Simulation summary

Task: estimate the r2SCAN meta-GGA result for Ge substituting for Al in RbAlC2O6 (R-3) (1 in 4).
Answer: calculated maximum gap around the Fermi energy 2.773 eV and calculated E_LUMO − E_HOMO 0.548 eV

Task: estimate the r2SCAN meta-GGA result for a phosphorus substitutional on sulfur (P_S) (site 2 of 4) in KCeSiS4 (P2_1, #4) (x_P = 12.5%) (remark: doubtful).
Answer: calculated maximum gap around the Fermi energy 0.475 eV
Experimentally, undoped KCeSiS4 (P21) has a band gap of 2.68 eV (powder, diffuse reflectance).

Q: What does DD-r2SCANH give for a chlorine substitutional on iodine (Cl_I) in ThPbI6 (P-31c, #163) (site fraction 1/24)?
A: The calculated maximum gap around the Fermi energy is 3.730 eV and the calculated E_LUMO − E_HOMO is 3.730 eV.

Q: What does HISS give for a neutral oxygen vacancy defect (Vac_O) (site 2 of 4) in LiFeSiO4 (Pc, #7) (28 atoms per supercell) (remark: doubtful)?
A: The calculated maximum gap around the Fermi energy is 2.680 eV.

Task: estimate the DD-r2SCANH result for a rhodium substitutional on strontium (Rh_Sr) in tetragonal strontium titanium trioxide (I4/mcm, #140) (site fraction 1/8).
Answer: calculated maximum gap around the Fermi energy 3.238 eV, calculated E_LUMO − E_HOMO 3.238 eV, net μ_spin per cell 3 Bohr magnetons and maximum spin magnetic moment on a single atom 2.399 Bohr magnetons
In experiments on undoped SrTiO3 (perovskite, I4/mcm), the band gap is 3.26 eV (single crystal, 3 K, optical absorption).

Q: What does HSE06 hybrid DFT give for a neutral bismuth vacancy defect (Vac_Bi) in Ba2BiTaO6 (R-3, #148) (40 atoms per supercell)?
A: The calculated maximum gap around the Fermi energy is 3.058 eV and the calculated E_LUMO − E_HOMO is 0.000 eV.
As measured, Ba2BiTaO6 (R-3) has a band gap of 3.2 eV (film, 40 nm, optical absorption).

Task: estimate the DD-r2SCANH result for a neutral F vacancy in MnTiF6 (R-3) (32-atom cell) (remark: doubtful).
Answer: calculated maximum gap around the Fermi energy 2.568 eV

Task: estimate the r2SCAN meta-GGA result for ordered Ga0.25Al0.75As (Cm, #8).
Answer: calculated maximum gap around the Fermi energy 1.776 eV and calculated E_LUMO − E_HOMO 1.776 eV
As measured, Ga0.25Al0.75As (alloy, F-43m) has a band gap of 2.0 eV (300 K, indirect, Schottky barrier photoresponse).

Q: What does DD-PBE0 give for an indium substitutional on thallium (In_Tl) in ordered Mg0.5Zn0.5TlF3 (P4/mmm, #123) (x_In = 25%)?
A: The calculated maximum gap around the Fermi energy is 4.982 eV and the calculated E_LUMO − E_HOMO is 4.982 eV.

Q: What does r2SCAN meta-GGA give for La3CuSiS7 (P63)?
A: The calculated maximum gap around the Fermi energy is 2.025 eV and the calculated E_LUMO − E_HOMO is 2.025 eV.

Task: estimate the HSE06 hybrid DFT result for ordered Cd0.75Hg0.25S0.75Se0.25 (Cm, #8).
Answer: calculated maximum gap around the Fermi energy 1.426 eV and calculated E_LUMO − E_HOMO 1.426 eV

Task: estimate the GGA-PBEsol result for an antimony substitutional on nitrogen (Sb_N) (site 1 of 2) in Al6N2P3As (Cm, #8) (site fraction 1/6).
Answer: calculated maximum gap around the Fermi energy 0.252 eV and calculated E_LUMO − E_HOMO 0.252 eV